DFT results

## edgarbaileyite (Hg6Si2O7)
PBE+D3(BJ) results
length of lattice vector a: 11.93 Å
lattice constant b: 7.604 Å
length of lattice vector c: 6.122 Å
ρ_calc: 8.806 g cm⁻³
mean nearest-neighbor separation: 1.858 Å
conventional unit-cell parameter β: 111.4 deg
experiment: a = 11.725, b = 7.698, c = 5.967 Å (Guinier X-ray powder diffraction, on the paper's own axes), density 9.11 g/cm³ (edgarbaileyite, calculated from cell data, X-ray cell)

## Sn2C3Si3 in Cm, monoclinic, uniaxially strained by +2.25% along [001]
DFT-r2SCAN results
length of lattice vector a: 11.36 Å
lattice constant b: 3.448 Å
length of lattice vector c: 6.379 Å
ρ_calc: 4.789 g cm⁻³
mean nearest-neighbor separation: 1.917 Å
shortest C nearest-neighbour distance: 1.537 Å

## wurtzite indium antimonide
DFT-PBEsol results
length of lattice vector a: 4.600 Å
length of lattice vector c: 7.568 Å
ρ_calc: 5.666 g cm⁻³
mean nearest-neighbor separation: 2.822 Å
experiment: InSb (P63mc): a = 4.571, c = 7.522 Å (nanostructure, X-ray diffraction); InSb (sphalerite, F-43m): density 5.782 g/cm³ (X-ray density)

## LiScMn2O4 in P4/nmm, tetragonal
PBE+U results
length of lattice vector a: 7.701 Å
length of lattice vector c: 3.278 Å